Computed values

Task: estimate the r2SCAN+U+rVV10 result for gamma-FeO2H [Cmc2_1].
Answer: volume per atom 9 Å^3/atom
Experimentally, it has a volume of 9.31 Å³/atom (diffraction).

Task: estimate the r2SCAN meta-GGA result for ordered Cs1.5K0.5TcO4 [C2/m].
Answer: volume per atom 22 Å^3/atom

Task: estimate the r2SCAN meta-GGA result for P2SeO7 [Pa-3].
Answer: volume per atom 14 Å^3/atom

Q: What does r2SCAN+U+rVV10 give for Rb2MnGeBr6 [Fm-3m]?
A: The volume per atom is 31 Å^3/atom.